{"formula": "LaMn2NTe2", "sg": "Pmmn", "xc": "r2SCAN meta-GGA", "volume [Å³/atom]": 25.1}
{"formula": "monoclinic Mn5Ti4O18", "sg": "No. 12", "xc": "r2SCAN+U", "volume [Å³/atom]": 10.3}
{"formula": "monoclinic SOF2", "sg": "No. 4", "xc": "HSE06+D3", "volume [Å³/atom]": 16.9}
{"formula": "tetragonal K2SeS4", "sg": "No. 92", "xc": "r2SCAN meta-GGA", "volume [Å³/atom]": 30.5}
{"formula": "RbH", "sg": "P63/mmc", "xc": "r2SCAN meta-GGA", "volume [Å³/atom]": 26.6, "experiment": "RbH (Fm-3m): volume = 27.50 Å³/atom (diffraction)"}
{"formula": "Ra3Bi4O12", "sg": "P4/mmm", "xc": "r2SCAN meta-GGA", "volume [Å³/atom]": 16.9}
{"formula": "Co6C9Te8", "sg": "P-3m1", "xc": "r2SCAN meta-GGA", "volume [Å³/atom]": 17.0}
{"formula": "NaTl2AgMo9Se11", "sg": "Cc", "xc": "HSE06 hybrid DFT", "volume [Å³/atom]": 22.4}